First-principles data

GGA-PBEsol gives the (111) surface of W (space group Im-3m) (6.4 Å film) a density of electronic states g(E) within roughly 0.2 eV on either side of the Fermi level of 0.933 states/eV per atom. rev-vdW-DF2 gives AsBrSn$_2$ (space group Pmn2$_1$, no. 31) an a-axis length of 4.162 Å, a lattice parameter b of 11.47 Å, a c-axis lattice parameter of 4.915 Å, a ρ$_{calc}$ of 5.554 g/cc, a mean nearest-neighbour (NN) spacing of 2.773 Å and an average interlayer spacing of 11.47 Å. SevenNet-0 (machine-learned potential) predicts that chromium disilicide (space group P6$_{4}$22, hexagonal) has an average volume per atom of 11.9 Å^3/atom. Experimentally, it has a volume of 12.02 Å³/atom (diffraction). PBE+D3(BJ) predicts that Se substituting for S (site 2 of 3) in LiTi3S6 (space group P-3m1) (1 in 18) has an a-axis length of 3.369 Å, a c-axis lattice parameter of 17.23 Å, an average nearest-neighbor distance at the 3-coordinate dopant site of 2.542 Å and a relative variation of the volume per atom of 0.838 %. GGA-PBEsol predicts that the (111) surface of L12 PtNi3 (space group Pm-3m) (8.4 Å film) (remark: doubtful: it includes the strain energy of another functional's geometry) has a surface energy σ of 2.14 J/m². GGA-PBE predicts that the (001) surface of GaAl2 (space group Immm) (8.7 Å film) has a mean nearest-neighbour (NN) spacing of 2.788 Å, a z$_{max}$ − z$_{min}$ of the slab's atomic positions of 6.838 Å and a shortest nearest-neighbor distance of 2.786 Å. revPBE+D3(BJ) gives the (110) surface of InAlSb2 (space group I-42d) (4.5 Å film) a VBM depth below vacuum of 4.71 eV. GGA-PBE predicts that TiTaSi4 (space group C2/m) has an E$_{f}$ of -0.42 eV/atom. SevenNet-0 (machine-learned potential) predicts that ordered NiGe$_{0.5}$Si$_{0.5}$ (space group Pmc2$_{1}$, orthorhombic) (remark: without LO-TO splitting) has a maximum zone-center phonon frequency (no LO-TO splitting) of 336 1/cm. GGA-PBE gives a (10$\bar{1}$0)-oriented delta′-niobium mononitride surface (space group P6$_{3}$/mmc, hexagonal) (10.3 Å film) a WF of 3.72 eV. Experiment gives NbN (phase not stated) a work function of 3.92 eV. HSE predicts that C substituting for N (site 1 of 4) in GeSi2N4 (space group P21/m) (6.25% C) (remark: doubtful) has a computed largest energy gap near the Fermi level of 2.054 eV. GGA-PBEsol predicts that intermetallic CoCu$_{2}$ (space group Fm$\bar{3}$m, cubic) has a density of electronic states g(E) within roughly 0.2 eV on either side of the Fermi level of 1.723 states/eV per atom, a spin polarisation near the Fermi level of -79.16 % and a largest local spin magnetic moment μ$_{spin}$ of 1.562 μB. HSE06@PBE predicts that an atomically thin sheet of β-gallium(II) sulfide (space group P6$_{3}$/mmc, hexagonal) (2 layers) has a VBM depth below vacuum of 6.49 eV. Measurements on GaS (P63/mmc) find an ionisation energy of 6.5 eV (ultraviolet photoemission in ultrahigh vacuum). r²SCAN gives a neutral C interstitial in RuCuAl2 (space group P4/mmm) (32-atom cell) a density of electronic states g(E) within roughly 0.4 eV on either side of the Fermi level of 0.278 states/eV per atom. SevenNet-l3i5 (machine-learned potential) predicts that AlSc2InN4 (space group I4/mmm) has an average volume per atom of 11.2 Å^3/atom. GGA-PBEsol gives Hf$_{3}$TiAl$_{2}$C$_{2}$ (hafnium titanium aluminum carbide) (space group P3m1, trigonal) a density of electronic states g(E) within roughly 0.4 eV on either side of the Fermi level of 0.345 states/eV per atom. r²SCAN predicts that Ga$_{4}$AlAs$_{4}$Sb (space group Cm, monoclinic) (remark: doubtful: it includes the strain energy of another functional's geometry) has an E$_{f}$ of -0.42 eV/atom. DFT-LDA predicts that MnAlO3 (space group P-1) has a largest local spin magnetic moment μ$_{spin}$ of 3.428 μB. PET-OMat-S (machine-learned potential) gives Fe substituting for Sn in SnGeSe4 (space group I-4) (1 in 5) a substitutional energy of 1.23 eV. GGA-PBE gives rock-salt AgBr (space group Fm-3m) a Γ-point frequency of the computational cell's topmost phonon branch of 115.3 1/cm. GGA-PBEsol predicts that Sn2SiGeO8 (space group Immm) has an average volume per atom of 10.4 Å^3/atom. r²SCAN predicts that CdZn3S3Se (space group R3m) has an a-axis length of 7.903 Å and a c-axis lattice parameter of 9.631 Å. DFT-LDA predicts that a (100)-oriented intermetallic Ba$_{2}$Ca$_{5}$ surface (space group C2/m, monoclinic) (19.7 Å film) has a WF of 1.37 eV. MACE-MPA-0 (machine-learned potential) predicts that a (100)-oriented intermetallic AgCuIn$_{4}$ surface (space group I422, tetragonal) (10.2 Å film) has a surface energy σ of 0.49 J/m².